According to BEEF-vdW, Ti4AuAg [P4/mmm] has a volume per atom of 17.5 Å³/atom.

At the CHGNet 0.3.0 (machine-learned potential) level, MnRh [Pm-3m] (+0.8% biaxial strain in the (110) plane) shows a volume per atom of 14.1 Å³/atom. As measured, unstrained MnRh (Pm-3m) has a volume of 14.20 Å³/atom (diffraction).

According to r2SCAN+rVV10, Sc7InN8 [Cmmm] has a volume per atom of 11.5 Å³/atom.

At the DFT (r2SCAN) level, K3La2TbS6 [C2/m] shows a volume per atom of 28.2 Å³/atom.

According to hybrid DFT (HSE06), Ti2Au3 [C2/m] (remark: doubtful) has a volume per atom of 17.0 Å³/atom.

At the DFT (PBEsol) level, cubic Mn3Ga [Fm-3m] shows a volume per atom of 11.6 Å³/atom.

According to r2SCAN+D3(BJ)-ATM, Zr4InSnN2 [P-6m2] has a volume per atom of 17.2 Å³/atom.

At the DFT (PBEsol) level, RbNbS3 [Cmc21] shows a volume per atom of 25.4 Å³/atom.

At the DFT (r2SCAN) level, BaAs2B2O7 [R32] shows a volume per atom of 12.8 Å³/atom.

At the DFT (PBEsol) level, KLiCdSe2 [P3m1] shows a volume per atom of 25.6 Å³/atom.

At the DFT (r2SCAN) level, BiCrF6 [R-3] (remark: doubtful: two programs disagree under PBEsol) shows a volume per atom of 14.6 Å³/atom.

According to hybrid DFT (HSE06), Y2Pt2Ni [Immm] has a volume per atom of 19.7 Å³/atom.